First-principles data

monoclinic elemental phosphorus (P2/m, #10), +0.5% uniaxial strain along [010] / r2SCAN+D3(BJ) (remark: without LO-TO splitting) / ω_max(Γ) 474 cm^-1 [observed: unstrained P (orthorhombic A17 black phosphorus, Cmce): highest zone-centre phonon = 467 cm⁻¹ (Raman)]
Cd7S5Te2 (R3m) / Stillinger-Weber (force field) (remark: without LO-TO splitting) / ω_max(Γ) 368 cm^-1
monoclinic MgSbS₂Br (C2/m, #12) / DFT-PBEsol (remark: without LO-TO splitting) / ω_max(Γ) 344 cm^-1
tetragonal SnHg₄Se₅ (I4̄, #82) / MACE-MPA-0 (machine-learned potential) (remark: without LO-TO splitting) / ω_max(Γ) 141 cm^-1
tetragonal Ti₄Fe (I4/m, #87), at 12 GPa / EAM (force field) (remark: without LO-TO splitting) / ω_max(Γ) 355 cm^-1
orthorhombic ordered Cd₀.₁₂₅Zn₀.₈₇₅Se₀.₂₅Te₀.₇₅ (Pmm2, #25), -1.6% biaxial strain in the (010) plane / DFT-r2SCAN (remark: without LO-TO splitting) / ω_max(Γ) 209 cm^-1
monoclinic CsAgAsCl₆ (C2, #5), +0.5% uniaxial strain along [001] / DFT-PBEsol (remark: without LO-TO splitting) / ω_max(Γ) 286 cm^-1
tetragonal PdPtAgGa (I4/mmm, #139), -2% biaxial strain in the (001) plane / DFT-r2SCAN (remark: without LO-TO splitting) / ω_max(Γ) 230 cm^-1